Calculated properties

1. Ni2ZnCu (Fm-3m): PBEsol ν (Hill average) 0.345
2. GeTiO4 (F-43m): PBE ν (Hill average) 0.398, longitudinal sound velocity vl (polycrystalline) 7.545 km/s, polycrystalline transverse sound velocity 3.111 km/s, Debye temperature from elastic constants 367.9 K
3. Mg3GaP (Pm-3m): PBEsol ν (Hill average) 0.304, longitudinal sound velocity vl (polycrystalline) 5.331 km/s, polycrystalline transverse sound velocity 2.829 km/s, Debye temperature from elastic constants 332.5 K
4. Li2TlAl (Fm-3m): vdW-DF2 ν (Hill average) 0.267
5. B2 RuGa: revPBE ν (Hill average) 0.298, longitudinal sound velocity vl (polycrystalline) 5.410 km/s, polycrystalline transverse sound velocity 2.903 km/s, Debye temperature from elastic constants 398.2 K
6. TcO3 (Pm-3m): r2SCAN ν (Hill average) 0.271, longitudinal sound velocity vl (polycrystalline) 9.332 km/s, polycrystalline transverse sound velocity 5.231 km/s, Debye temperature from elastic constants 737.0 K
7. gray tin (Sn): WC ν (Hill average) 0.280, HV (empirical estimate) 3.291 GPa, longitudinal sound velocity vl (polycrystalline) 3.547 km/s, polycrystalline transverse sound velocity 1.962 km/s, Debye temperature from elastic constants 199.3 K; vs experimental value: Debye temperature = 210 K (gray); Sn (I41/amd): Poisson's ratio = 0.33 (293 K, annealed), Vickers hardness = 5 kgf/mm², transverse speed of sound = 1594 m/s (293 K); Sn (phase not stated): longitudinal speed of sound = 3.32 km/s (bulk (plate) velocity)
8. NbN (Fm-3m): PBEsol ν (Hill average) 0.321, longitudinal sound velocity vl (polycrystalline) 7.830 km/s, polycrystalline transverse sound velocity 4.022 km/s, Debye temperature from elastic constants 612.6 K; vs experimental value: Poisson's ratio = 0.26 (sound velocity), Debye temperature = 363 K (calorimetric, heat capacity); NbN (hexagonal epsilon-NbN, P63/mmc): longitudinal speed of sound = 8.77 km/s (ceramic, 300 K, ultrasonic interferometry), transverse speed of sound = 4.91 km/s (ceramic, 300 K, ultrasonic interferometry)
9. cubic PbHfO3 (Pm-3m): PBEsol ν (Hill average) 0.278, longitudinal sound velocity vl (polycrystalline) 5.531 km/s, polycrystalline transverse sound velocity 3.067 km/s, Debye temperature from elastic constants 422.3 K
10. Ba2AlTaO6 (Fm-3m), started as Fm-3m: PBEsol ν (Hill average) 0.252, longitudinal sound velocity vl (polycrystalline) 6.406 km/s, polycrystalline transverse sound velocity 3.691 km/s, Debye temperature from elastic constants 525.6 K
11. zinc-blende ZnS (F-43m): PBEsol ν (Hill average) 0.307, longitudinal sound velocity vl (polycrystalline) 5.463 km/s, polycrystalline transverse sound velocity 2.884 km/s, Debye temperature from elastic constants 358.2 K; vs experimental value: Poisson's ratio = 0.32 (polycrystal, 293 K, multispectral grade), longitudinal speed of sound = 5.51 km/s (β), transverse speed of sound = 2.776 km/s (295 K, Voigt-Reuss-Hill average of measured elastic constants), Debye temperature = 315 K (zincblende)
12. beta-GaN: PBEsol ν (Hill average) 0.264, HV (empirical estimate) 15.96 GPa, longitudinal sound velocity vl (polycrystalline) 7.340 km/s, polycrystalline transverse sound velocity 4.159 km/s, Debye temperature from elastic constants 612.2 K; vs experimental value: Knoop hardness = 1830 kgf/mm² (zincblende); GaN (P63mc): Poisson's ratio = 0.255 (isotropic average of measured elastic constants), transverse speed of sound = 4.44 km/s (from the single-crystal elastic constants); GaN (wurtzite, P63mc): longitudinal speed of sound = 8 km/s, Debye temperature = 600 K
13. B1 LiCl: PBE ν (Hill average) 0.236, longitudinal sound velocity vl (polycrystalline) 5.358 km/s, polycrystalline transverse sound velocity 3.150 km/s, Debye temperature from elastic constants 403.6 K; vs experimental value: Poisson's ratio = 0.217 (rock salt, 300 K, Hill average of measured single-crystal constants, ultrasonic pulse), longitudinal speed of sound = 5.273 km/s (rock salt, 295 K, Hill average of measured single-crystal constants, ultrasonic pulse), transverse speed of sound = 3.058 km/s (298 K), Debye temperature = 422 K
14. KNbH3 (Pm-3m): PET-OMat-S (machine-learned potential) ν (Hill average) 0.212, longitudinal sound velocity vl (polycrystalline) 5.586 km/s, polycrystalline transverse sound velocity 3.377 km/s, Debye temperature from elastic constants 468.5 K
15. BaTaO3 (Pm-3m): PBEsol ν (Hill average) 0.274, longitudinal sound velocity vl (polycrystalline) 6.078 km/s, polycrystalline transverse sound velocity 3.393 km/s, Debye temperature from elastic constants 471.9 K
16. L12 HfAl3: PBEsol ν (Hill average) 0.244, longitudinal sound velocity vl (polycrystalline) 5.608 km/s, polycrystalline transverse sound velocity 3.264 km/s, Debye temperature from elastic constants 421.3 K
17. ordered Sn0.625Ge0.375 (P-43m): r2SCAN ν (Hill average) 0.241, HV (empirical estimate) 4.792 GPa, longitudinal sound velocity vl (polycrystalline) 4.099 km/s, polycrystalline transverse sound velocity 2.394 km/s, Debye temperature from elastic constants 253.2 K
18. ZnSe: r2SCAN+D4 ν (Hill average) 0.318, longitudinal sound velocity vl (polycrystalline) 4.413 km/s, polycrystalline transverse sound velocity 2.278 km/s, Debye temperature from elastic constants 269.1 K; vs experimental value: Poisson's ratio = 0.28 (zinc blende), longitudinal speed of sound = 4.58 km/s, transverse speed of sound = 2.46 km/s, Debye temperature = 273 K (cubic, 300 K)
19. Tl2SeBr6 (Fm-3m): LDA ν (Hill average) 0.314, longitudinal sound velocity vl (polycrystalline) 2.652 km/s, polycrystalline transverse sound velocity 1.381 km/s, Debye temperature from elastic constants 150.8 K
20. CdSe (Fm-3m): LDA ν (Hill average) 0.319, longitudinal sound velocity vl (polycrystalline) 4.090 km/s, polycrystalline transverse sound velocity 2.110 km/s, Debye temperature from elastic constants 252.0 K; vs experimental value: CdSe (P63mc): Poisson's ratio = 0.37, longitudinal speed of sound = 3.63 km/s, transverse speed of sound = 1.622 km/s (polycrystal, 295 K, ultrasonic pulse-echo), Debye temperature = 181 K
21. Sr2HfSiO6 (Fm-3m): PBEsol ν (Hill average) 0.246, longitudinal sound velocity vl (polycrystalline) 7.201 km/s, polycrystalline transverse sound velocity 4.178 km/s, Debye temperature from elastic constants 611.3 K
22. zinc-blende GaP (F-43m): PBE ν (Hill average) 0.225, HV (empirical estimate) 7.747 GPa, longitudinal sound velocity vl (polycrystalline) 6.009 km/s, polycrystalline transverse sound velocity 3.578 km/s, Debye temperature from elastic constants 428.4 K; vs experimental value: Poisson's ratio = 0.305 (298 K), Knoop hardness = 945 kgf/mm² (300 K), longitudinal speed of sound = 6.32 km/s (298 K), transverse speed of sound = 3.75 km/s, Debye temperature = 456 K (zincblende)
23. BaEu3O4 (Pm-3m): PBE ν (Hill average) 0.248, longitudinal sound velocity vl (polycrystalline) 4.498 km/s, polycrystalline transverse sound velocity 2.605 km/s, Debye temperature from elastic constants 330.3 K
24. BaAl2 (Fd-3m): PBEsol ν (Hill average) 0.209, longitudinal sound velocity vl (polycrystalline) 4.617 km/s, polycrystalline transverse sound velocity 2.799 km/s, Debye temperature from elastic constants 316.5 K